DFT results

Al₂Ga₃P₅ (aluminum gallium phosphide) (space group I-4m2), (100) surface, t_film = 5.8 Å
functional: LDA
computed bandgap energy: 0.43 eV

SnSiO₄(010) surface (space group P2₁/c), t_film = 9.1 Å
functional: HSE
computed bandgap energy: 3.76 eV

Cd₃Te₂Se (space group Cm)
functional: GGA-PBE
computed bandgap energy: 0.33 eV

Li2CdSiO4 (space group Pmn21)
functional: HSE06@PBE
computed bandgap energy: 4.60 eV

ZnCd3Se4 (space group I-42m), sheet, 5 layers
functional: rVV10
computed bandgap energy: 0.78 eV

Cd₃SSeTe(100) surface (space group Imm2), t_film = 8.9 Å
functional: GGA-PBE
computed bandgap energy: 1.16 eV

Hf₂RuNi intermetallic (space group P4/mmm)
functional: WC
computed bandgap energy: 0.00 eV

GaAlAsP (space group Pm)
functional: SCAN
computed bandgap energy: 1.49 eV

In2AlPAs2 (space group P3m1)
functional: revPBE
computed bandgap energy: 0.44 eV

InGa₃Se₄ (indium gallium selenide) (space group P3m1)
functional: PBE0@PBE
computed bandgap energy: 2.08 eV

α-quartz SiO2 (space group P3221), (0001) surface, 5.5 Å film
functional: HSE06@PBE
computed bandgap energy: 5.42 eV
observed: bulk SiO2 (P3221): optical gap 9.65 eV (low-loss EELS onset)

rhombohedral LiNbO₃ (space group R3c)
functional: GW (G0W0@PBE)
computed bandgap energy: 5.10 eV
observed: band gap 3.97 eV (optical absorption edge)

CuSbS2 (space group Pmn21), (100) surface, 3.9 Å film
functional: GGA-PBEsol
computed bandgap energy: 0.00 eV
observed: CuSbS2 (Pnma): band gap 1.5 eV (direct, p-type)

CaFCl(11-20) surface (space group P6₃/mmc), t_film = 7.9 Å
functional: HSE06@PBE
computed bandgap energy: 6.90 eV

AlN (aluminum nitride), 2D sheet
functional: r²SCAN
computed bandgap energy: 3.47 eV

Na2TaNbO6 (space group R3)
functional: HSE06@PBE
computed bandgap energy: 4.53 eV

Sb4Se3Te3 (space group C2/m), (010) surface, 8.3 Å film
functional: HSE
computed bandgap energy: 1.35 eV
observed: bulk Sb2Se1.5Te1.5 (alloy): optical gap 0.09 eV (optical properties)

Cs₂CdF₄ (cesium cadmium fluoride) (space group I4/mmm), (001) surface, t_film = 7.4 Å
functional: PW91
computed bandgap energy: 4.00 eV

Na2Li2Ta3NbO12 (space group R3)
functional: PBE0
computed bandgap energy: 5.62 eV

AlBN₂ (space group Pmc2₁)
functional: HSE
computed bandgap energy: 5.44 eV

AuGa2 (space group Fm-3m), (111) surface, 3.5 Å film
functional: GGA-PBE
computed bandgap energy: 0.00 eV
observed: bulk AuGa2 (CaF2 type, Fm-3m): band gap 0 eV (a metal, no gap)

Y₂Ga₂AlInN₆ (space group P1)
functional: revPBE
computed bandgap energy: 2.13 eV

CdZnSe2 (space group R3m), (11-20) surface, 6.2 Å film
functional: WC
computed bandgap energy: 1.69 eV
observed: bulk CdZnSe2 (alloy, F-43m): band gap 2.1 eV (experimental value quoted from Adachi's 2009 compilation)

2H-SiC (space group P63mc), (10-10) surface, 13.3 Å film, hydrogen-capped
functional: HSE06@PBE
computed bandgap energy: 3.55 eV
observed: bulk SiC (2H, P63mc): band gap 3.2 eV

GeSi₄C(11-20) surface (space group P3m1), t_film = 5.5 Å
functional: GGA-PBEsol
computed bandgap energy: 0.00 eV

Sn₂SSe (space group R-3m)
functional: HSEsol
remark: doubtful: the step to a band edge, which was taken from another method's bands, may not hold here
computed bandgap energy: 0.00 eV

Cs₂O (cesium oxide) (space group Pnnm), (001) surface, t_film = 6.3 Å
functional: HSEsol
computed bandgap energy: 1.08 eV
observed: bulk Cs2O (R-3m): band gap 2.0 eV

In₃GaP₄ (indium gallium phosphide) (space group Cm)
functional: HSE
computed bandgap energy: 1.48 eV
observed: In0.75Ga0.25P (P63mc): band gap 1.6 eV (nanostructure, 10 K, photoluminescence assigned to band-to-band emission)

K₄I₃Cl (space group Pm-3m)
functional: PBE0
computed bandgap energy: 5.88 eV

In₅As₂Sb₃(11-20) surface (space group R3m), t_film = 9.0 Å
functional: HSE
computed bandgap energy: 1.32 eV
observed: bulk InAs0.4Sb0.6 (alloy, F-43m): optical gap 0.1 eV (298 K, approximate composition of gap minimum; may be raised by Moss-Burstein shift, optical absorption)

Hf3As2S3 (space group P-62m), (10-10) surface, 12.3 Å film
functional: GGA-PBEsol
computed bandgap energy: 0.00 eV

corundum-type In₂O₃ (space group R-3c)
functional: PBE+D3
computed bandgap energy: 0.96 eV
observed: band gap 3.0 eV (corundum type, approximate)